DFT results

crystal; space group; theory; remark; result; experiment
BaCo2NbN3; P21/m, no. 11; HSE06; the magnetic order is undecided; "maximum local moment m_max 2.11 μB; spontaneous magnetization 0.48 T; energy change from FM to the most stable non-FM ordering 0.0 meV per magnetic atom"; -
Ac2Co3O9; I23, no. 197; r²SCAN; -; E_form -2.07 eV atom⁻¹; -
tungsten disulphide (WS2); P-62c, no. 190; r2SCAN+rVV10; -; "crystallographic density D_x 7.27 g/cm^3; decomposition energy ΔE_d (compound minus competing phases) 13 meV atom⁻¹; cohesive energy (E_coh) 5.75 eV atom⁻¹"; "WS2 (P63/mmc): cohesive energy = 5.78 eV per atom; WS2 (tungstenite, P63/mmc): density = 7.75 g/cm³"
Sr3Nb3N7; P4mm, no. 99; the learned potential PET-MAD, at its own relaxed structure and not DFT's; -; "mean atomic volume of the MLFF-optimized structure 16.00 Å³ per atom; MLIP formation energy (MLIP-relaxed structures) -1.217 eV atom⁻¹; formation energy with respect to competing phases, with relaxations and energies from the same ML interatomic potential 13 meV atom⁻¹"; -
(210)-oriented Ga2SbAs surface; Pna21, no. 33; r2SCAN+rVV10; -; surface energy γ 0.67 J m⁻²; -
Gd3YHf3O11; P1, no. 1; r²SCAN; -; bulk elastic modulus 152 GPa; -
MnCoBe4; P63mc, no. 186; r²SCAN; -; E_form -0.30 eV atom⁻¹; -
Cr2Co4P3; Pnma, no. 62; r²SCAN; -; bulk elastic modulus 188 GPa; -
FeGa2Al; P63/mmc, no. 194; r²SCAN; -; total magnetic moment per atom 0.00 μB per atom; -
SrCaAu2As2; Pnnm, no. 58; r2SCAN+rVV10; -; average volume per atom 23.2 Å³ per atom; -
titanium sesquioxide (Ti2O3); I-42d, no. 122; r2SCAN+U; -; "maximum local moment m_max 0.71 μB; spontaneous magnetization 0.42 T; energy change from FM to the most stable non-FM ordering 11 meV per magnetic atom"; -
palladium monotelluride (PdTe); R3m, no. 160; r²SCAN; -; theoretical energy band gap 0.00 eV; PdTe (P63/mmc): band gap = 0 eV (a metal, no gap)